Within PET-OMat-S (machine-learned potential), the (110) surface of fluorite-type Al2Cu in Fm-3m (8.2 Å film) is found to have a surface energy of 1.3 J/m².
Within DFT (PBE), substitutional Ag on the Ni site (Ag_Ni) in monoclinic TiNi (25% Ag doping, -1.5% biaxial strain in the (010) plane) is found to have a density of states within about 0.4 eV of the Fermi level of 1.118 states/eV per atom.
Within DFT-LDA, Li2TaNbO6 in Amm2 is found to have a hole mass (harmonic mean over directions) of 3.175 m_e.
GdFeO3-type TiYO3 was studied in RPBE, where its magnetic moment equals 0.2 μB per atom. In experiments on it, the saturation moment per atom is 0.168 μB (orthorhombic GdFeO3-type perovskite, single crystal, 5 K, SQUID magnetometry).
Within PBE+D3(BJ), ordered InSe0.75S0.25 in No. 12 is found to have a volume of 29 Å³ per atom.
NbTaCTe in No. 44 was studied in DFT (PBE) (remark: without LO-TO splitting), where its highest zone-center phonon equals 459 cm⁻¹.
Within HSE06@PBE, the (1 0 0) surface plane of AlGaS3 in No. 12 (15.1 Å thick film) is found to have an ionization energy of 7.0 eV.
A neutral O interstitial in TaNbC2 in R-3m (32-atom cell, from the pure elements) was studied in DFT (PBE), where its formation energy equals 2.0 eV.
Within DFT (PBEsol), ordered AlIn0.5Ga0.5O3 in No. 146 is found to have a mean electronic relative permittivity of 3.994, a long-wavelength refractive index (mean over directions) of 1.998 and a birefringence (extraordinary less ordinary index) of -0.047.
Within WC, the (0001) surface plane of Y2O3 in No. 167 (7.5 Å thick film) (remark: doubtful: it includes the strain energy of another functional's geometry) is found to have a surface energy of 1.6 J/m². In experiments on Y2O3 (cubic, Ia-3), the mean surface energy is 1.66 J/m² (surface enthalpy).
Within PBEsol+D3(BJ), the (010) surface of Si2CGe in Cm (5.1 Å film) is found to have a calculated band gap of 0.0 eV.
A neutral As monovacancy (V_As) in Ga2InP2As in No. 8 (relative to the pure elements, supercell of 36 atoms) was studied in DFT (PBEsol), where its formation energy equals 3.1 eV.
A neutral O monovacancy (V_O) in Zr3O in No. 182 (24-site supercell) was studied in DFT (PBEsol), where its mean outward shift of the defect site's first shell of neighbours equals 0.017 Å and its largest shift of a host atom equals 0.038 Å.
A 2D sheet of ordered Sn0.5Ge0.5Se in No. 26 (1-layer) was studied in rev-vdW-DF2, where its mean distance to the nearest neighbour equals 2.625 Å, its height between the outermost atoms equals 2.703 Å, its lattice constant a equals 4.091 Å and its lattice constant b equals 4.396 Å.
ordered WSe1.5S0.5 in No. 8 was studied in PET-MAD-S 1.6+D3(BJ) (machine-learned potential), where its volume equals 20 Å³ per atom.
Within DFT (PBE), the (1 0 0) surface plane of WGe2 in No. 139 (6.7 Å thick film) is found to have a surface energy of 1.9 J/m².